Calculations on a neutral Cu-on-Ga antisite in Ca3Cu7Ga2 [C2/m] (36-atom cell) with HSEsol yield a DOS within ~0.4 eV of EF of 0.377 states/eV per atom.
With DFT-HSE06, we obtain for La2YSnN [No. 10] a DOS within ~0.4 eV of EF of 0.574 states/eV per atom.
With DFT-HSE06, we obtain for chalcopyrite CuGaS2 [I-42d] a calculated widest gap in the density of states around EF of 2.148 eV and a calculated energy of the lowest unoccupied state relative to the highest occupied state of 2.148 eV. Measurements on it find a band gap of 2.43 eV (chalcopyrite, direct).
Calculations on protactinium dioxide(110) [No. 225] (t_film = 7.6 Å) with r2SCAN+SOC (remark: doubtful: it includes the strain energy of another functional's geometry) yield a γ_surf of 1.46 J/m2.
With DFT-PBEsol, we obtain for AuCrTe2(10-10) [No. 166] (t_film = 5.7 Å) a ⟨dNN⟩ of 2.595 angstrom, a film thickness t from the outermost nuclear positions of 4.726 angstrom and a closest atom–atom distance of 2.580 angstrom.
With DFT-HSE06, we obtain for SrMg2Ti2O7 [No. 8] a ⟨dNN⟩ for Sr of 2.504 angstrom.
With r2SCAN-L, we obtain for F substituting for O in MoO2 [Fm-3m] (1 in 32) (remark: doubtful: it includes the strain energy of another functional's geometry) a substitution energy of 0.82 eV.
Calculations on Cd substituting for Au in AuCuIn2Te4 [I-4] (1 in 5) with DFT-HSE06 (remark: doubtful) yield a substitution energy of -0.02 eV.
Calculations on Ba2MgF6(100) [No. 139] (t_film = 8.0 Å) with WC (remark: doubtful: it includes the strain energy of another functional's geometry) yield a γ_surf of 0.54 J/m2.
With r2SCAN+D3(BJ)-ATM, we obtain for CdHg2Se2Te(100) [No. 36] (t_film = 19.8 Å) an E_vac − E_CBM of 4.79 eV.
With vdW-DF3-opt1, we obtain for a (010)-oriented slab of yttrium orthoaluminate (thickness: approx. 11 Å, indexing: ordered cell) an E_vac − E_CBM of 2.71 eV.
With DFT-r2SCAN, we obtain for ZrCo4P2(001) [No. 136] (t_film = 8.7 Å) (remark: doubtful) an electron work function of 4.32 eV.
With DFT-PBEsol, we obtain for a Sb-for-Se substitution (SbSe) in CdAl4P4Se [No. 160] (1 in every 4 substituted) (remark: doubtful: the moment doesn't fit the electron count, so bands are partly filled on this k-mesh) a calculated widest gap in the density of states around EF of 0.357 eV and a calculated energy of the lowest unoccupied state relative to the highest occupied state of 0.000 eV.
Calculations on the (100) surface of ZrSnO4 [I-4m2] (7.9 Å film) with DFT-HSE06 yield a ⟨dNN⟩ of 1.989 angstrom, a film thickness t from the outermost nuclear positions of 6.386 angstrom and a closest atom–atom distance of 1.917 angstrom.
With optB88-vdW, we obtain for Ca4AuSnN2(010) [No. 38] (t_film = 7.0 Å) (remark: doubtful: it includes the strain energy of another functional's geometry) a γ_surf of 1.13 J/m2.
Calculations on Ti2Ru3Ni2Al3(110) [No. 99] (t_film = 6.4 Å) with DFT-PBEsol yield an electron work function of 4.75 eV.
Calculations on ordered GeTe0.5Se0.5 [No. 123] with vdW-DF3-opt2 yield a bulk elastic modulus of 56 GPa. As measured, GeTe0.5Se0.5 (alloy, R3m) has a bulk modulus of 43 GPa (synchrotron powder XRD in a diamond anvil cell).
Calculations on the (11-20) surface of BaNiGe2 [R-3m] (6.1 Å film) with DFT-PBEsol yield a γ_surf of 0.81 J/m2.
Calculations on PdCu4 [No. 12] with DFT-PBEsol (remark: doubtful: it relaxed to a cell whose proportions differ from the given one's by over 8%) yield a bulk elastic modulus of 176 GPa.
With DFT-r2SCAN, we obtain for LuPtAl [Pnma] a V/N of 18.7 A^3/atom.
With DFT-HSE06, we obtain for a (0001)-oriented slab of Mn2Bi3 (approximately 9 Å thick, with Cr on the outermost Mn sites) an electron work function of 3.67 eV.
Calculations on Ga3Al2N2P3 [No. 8] with DFT-r2SCAN yield a V/N of 16.1 A^3/atom.
With r2SCAN+SOC, we obtain for an I-for-Te substitution (ITe) (next to 3 Cu and 2 Ti) in a sheet of Cu2TiTe3 (16.7% I doping) a DOS within ~0.4 eV of EF of 0.573 states/eV per atom.
With DFT (LDA), we obtain for Al2NP(010) [No. 8] (t_film = 6.9 Å) (remark: doubtful: it includes the strain energy of another functional's geometry) a γ_surf of 1.13 J/m2.